{"compound": "PtCs2F5", "space_group": "P4/mmm", "system": "cell parameters taken from Fr2PtF5", "method": "DFT (r2SCAN)", "average nearest-neighbor distance ⟨d_NN⟩ [Å]": 2.326, "average nearest-neighbor distance at the 10-coordinate Cs site [Å]": 3.217}
{"compound": "Sb2PTe3", "space_group": "Cm", "method": "r2SCAN+D3(BJ)", "Sb-site bond distance averaged over the first neighbor shell [Å]": 2.968}
{"compound": "C7H4Cl2O", "space_group": "P21", "system": "external pressure of 2 GPa", "method": "DSH", "theoretical lowest direct bandgap [eV]": 4.740}
{"compound": "CuNpCsS3", "space_group": "Cmcm", "method": "DFT (PBEsol)", "longest S–neighbour distance in the first coordination sphere [Å]": 2.642}
{"compound": "GaLiRh4Ge2", "space_group": "P4/mmm", "method": "PBEsol+DMFT", "largest long-lived d-shell local moment in the paramagnetic state [μ_B]": 0.054, "largest instantaneous d-shell moment m_inst [μ_B]": 1.158, "quasiparticle mass renormalisation": 1.090}
{"compound": "SnTeS4", "space_group": "P-1", "system": "(100) plane strained biaxially by -1%", "method": "r2SCAN+D3(BJ)", "longest Te–neighbour distance in the first coordination sphere [Å]": 2.875, "strain perpendicular to the (100) plane [%]": 0.457}
{"compound": "Cd2SrAs2", "space_group": "P-3m1", "method": "WC", "remark": "doubtful: it includes the strain energy of another functional's geometry", "formation energy from the elements [eV atom⁻¹]": -0.6}
{"compound": "tetragonal CuSrO2", "system": "external pressure of 4 GPa", "method": "hybrid DFT (HSE06)", "cell volume per atom [A^3/atom]": 13}
{"compound": "Pd5Si", "space_group": "P-62m", "method": "PET-OMat-S (machine-learned potential)", "cell volume per atom [A^3/atom]": 15}
{"compound": "ScSmP2", "space_group": "R-3m", "method": "DFT (PBEsol)", "magnetization M [μ_B/atom]": 1.3}
{"compound": "UPSe", "space_group": "P4/nmm", "system": "[001] axis strained uniaxially by +2.4%", "experiment": "unstrained UPSe (P4/nmm): volume 21.30 Å³/atom (diffraction)", "method": "hybrid DFT (HSE06)", "remark": "doubtful", "cell volume per atom [A^3/atom]": 21}
{"compound": "FeRh2Nb", "space_group": "P4/mmm", "method": "PBEsol+SOC", "electronic DOS in a window of about ±0.2 eV centered on the Fermi energy [states/eV per atom]": 0.961, "largest local spin magnetic moment μ_spin [μ_B]": 2.805, "magnitude of the largest atomic orbital magnetic moment [μ_B]": 0.065}